LDA run on CsRbGe2F6 [Pm] finished: average volume per atom = 18.8 Å³/atom
HSE06 run on RbAg2CuS2 [I4/mmm] finished: average volume per atom = 24.8 Å³/atom
PET-OMAD-S+D3(BJ) (machine-learned potential) run on perovskite lanthanum lutetium oxide finished: average volume per atom = 14.3 Å³/atom
LDA run on Co-Ni-Cd compound CoNiCd2 [P4/mmm] finished: average volume per atom = 14.0 Å³/atom
MACE-MPA-0 (machine-learned potential) run on K2S2O5 [P21/m] finished: average volume per atom = 19.0 Å³/atom; vs measured: volume = 17.50 Å³/atom (diffraction)
r2SCAN+SOC run on La-Sc-Pt-Zn compound LaScPt2Zn [I-4m2] finished: average volume per atom = 20.8 Å³/atom
PET-OMAD-S (machine-learned potential) run on Nb-Au-Ag compound NbAu2Ag [P4/mmm] finished: average volume per atom = 16.9 Å³/atom
r²SCAN run on Sc2In3AlN6 (scandium indium aluminum nitride) [C2/m] finished: average volume per atom = 11.5 Å³/atom
GGA-PBEsol run on LiCu2N2 (lithium copper nitride) [I4/mmm] finished: average volume per atom = 9.3 Å³/atom
r²SCAN run on V-Ga compound V5Ga [P2/m] finished: average volume per atom = 13.4 Å³/atom
r²SCAN run on Sr3PdAs4 [Immm], +1.2% biaxial strain in the (001) plane finished: average volume per atom = 27.7 Å³/atom
r2SCAN+SOC run on Mg2Pd3Ga [P-3m1] finished: average volume per atom = 15.1 Å³/atom
HSE06 run on Sr3ZrAl2O9 (strontium zirconium aluminum oxide) [P-3m1] finished: average volume per atom = 11.9 Å³/atom
BLYP run on La2ZnSi (lanthanum zinc silicide) [Fm-3m] finished: average volume per atom = 27.7 Å³/atom
GGA-PBEsol run on CrB-type ZrAl finished: average volume per atom = 19.2 Å³/atom
LDA run on Cu2AgAl3O6 [C2/m] finished: average volume per atom = 10.0 Å³/atom
HSE06 run on Li2InAlS2Se2 [P1] finished: average volume per atom = 22.9 Å³/atom
rev-vdW-DF2 run on AlSe [C2/m] (remark: doubtful: two programs disagree under rev-vdW-DF2) finished: average volume per atom = 26.1 Å³/atom
OFR2 run on Hf-Nb-Mo compound HfNbMo2 [Pm] finished: average volume per atom = 17.1 Å³/atom
r²SCAN run on diplatinum silicide [I4/mmm] finished: average volume per atom = 15.4 Å³/atom; vs measured: volume = 15.49 Å³/atom (diffraction)
LDA run on MgGa2SeS2Te [P1] finished: average volume per atom = 24.3 Å³/atom
AM05 run on Co2NiGe2 (cobalt nickel germanide) [R3m], under 12 GPa pressure finished: average volume per atom = 11.0 Å³/atom
GGA-PBEsol run on Pt-Cu-Al compound Pt2CuAl [I4/mmm] finished: average volume per atom = 13.6 Å³/atom
SOGGA11 run on Mo-Ir compound MoIr3 [P63/mmc] finished: average volume per atom = 14.5 Å³/atom; vs measured: volume = 14.29 Å³/atom (diffraction)